Computed values

Task: estimate the r²SCAN result for In2Ge2S7 in C2/m (remark: doubtful: it relaxed to a cell whose proportions differ from the given one's by over 8%).
Answer: mean atomic volume 24.6 Å³/atom

Task: estimate the HISS result for CaTiAu2Ge in I-4m2.
Answer: mean atomic volume 20.1 Å³/atom

Task: estimate the r²SCAN result for Sm2ZnIn in P4/mmm.
Answer: mean atomic volume 27.9 Å³/atom

Q: What does GGA-PBEsol give for In3AlP2Sb2 in Pm?
A: The mean atomic volume is 28.1 Å³/atom.

Q: What does mBEEF give for Pb5S2Se3 in I4/mmm?
A: The mean atomic volume is 28.4 Å³/atom.

Q: What does GGA-PBEsol give for Ca2Rh3Sb in R-3m?
A: The mean atomic volume is 18.6 Å³/atom.

Task: estimate the r²SCAN result for δ-Al3Ni2 in P-3m1 (-1% uniaxial strain along [11-20]).
Answer: mean atomic volume 13.4 Å³/atom

Task: estimate the GGA-PBEsol result for chalcopyrite ZnSiP2 (-1% biaxial strain in the (100) plane).
Answer: mean atomic volume 18.5 Å³/atom

Task: estimate the rev-vdW-DF2 result for NbPd2 in Immm.
Answer: mean atomic volume 15.7 Å³/atom

Q: What does SOGGA give for RbNaPtF6 in P312?
A: The mean atomic volume is 18.4 Å³/atom.

Task: estimate the PET-OMat-S (machine-learned potential) result for WNb2AlC2 in P3m1.
Answer: mean atomic volume 13.3 Å³/atom

Q: What does GGA-PBEsol give for powellite (CaMoO4) (-1% biaxial strain in the (001) plane)?
A: The mean atomic volume is 12.6 Å³/atom.
When unstrained CaMoO4 (I41/a) is measured, the volume is 12.99 Å³/atom (298 K, diffraction).

Task: estimate the GGA-PBEsol result for MgLuZn in P-62m.
Answer: mean atomic volume 20.8 Å³/atom

Task: estimate the PET-OMat-S (machine-learned potential) result for LaOsSi3 in I4mm (-2% biaxial strain in the (001) plane).
Answer: mean atomic volume 18.0 Å³/atom

Q: What does vdW-DF2 give for KNaPbHgCl6 in R3?
A: The mean atomic volume is 30.7 Å³/atom.

Q: What does MS0 give for SnHfO3 in R3m (started as R3m)?
A: The mean atomic volume is 14.2 Å³/atom.

Task: estimate the vdW-DF-cx result for Mo2Ag2Cu in I4mm (+0.8% uniaxial strain along [001]).
Answer: mean atomic volume 15.1 Å³/atom

Q: What does BEEF-vdW give for Nb3Mo2Rh in P4/mmm?
A: The mean atomic volume is 16.7 Å³/atom.

Task: estimate the r²SCAN result for Al2In2BiAsSb2 in Fmm2.
Answer: mean atomic volume 31.0 Å³/atom

Task: estimate the GGA-PBEsol result for BaCaPdO4 in P2/m.
Answer: mean atomic volume 16.4 Å³/atom

Task: estimate the PET-MAD-S 1.6+D3(BJ) (machine-learned potential) result for HfZrRh2P2 in R3m.
Answer: mean atomic volume 17.6 Å³/atom

Q: What does vdW-DF3-opt2 give for TaNb3Se2 in P4mm (+3% biaxial strain in the (001) plane)?
A: The mean atomic volume is 19.5 Å³/atom.

Q: What does r²SCAN-L give for LaAu2Zn2 in I4/mmm (+0.5% uniaxial strain along [001])?
A: The mean atomic volume is 21.1 Å³/atom.

Task: estimate the DFT-LDA result for MgO in Fm-3m (+3.6% biaxial strain in the (110) plane).
Answer: mean atomic volume 9.5 Å³/atom
As measured, unstrained MgO (Fm-3m) has a volume of 9.35 Å³/atom (300 K, diffraction).

Q: What does TM give for ScZr2Zn6 in P6/mmm (remark: doubtful: the cell isn't fully relaxed)?
A: The mean atomic volume is 16.6 Å³/atom.

Task: estimate the r²SCAN result for CaWO3 in R-3c.
Answer: mean atomic volume 11.9 Å³/atom

Q: What does DFT-LDA give for Al3Sn in Pm-3m?
A: The mean atomic volume is 18.4 Å³/atom.

Q: What does HSE give for Ti2Sn in P63/mmc (+1.5% biaxial strain in the (0001) plane)?
A: The mean atomic volume is 18.4 Å³/atom.
When unstrained Ti2Sn (P63/mmc) is measured, the volume is 17.81 Å³/atom (diffraction).

Task: estimate the MS0 result for Mg3Zn2O5 in C2/m.
Answer: mean atomic volume 9.5 Å³/atom

Q: What does r²SCAN+D3(BJ)-ATM+SOC give for MgScCu3Ag in R3m?
A: The mean atomic volume is 15.3 Å³/atom.

Q: What does GGA-PBEsol give for CaSnC4N4S4 in C2?
A: The mean atomic volume is 17.0 Å³/atom.

Q: What does r²SCAN give for ScInAuAl in Pmmm?
A: The mean atomic volume is 18.9 Å³/atom.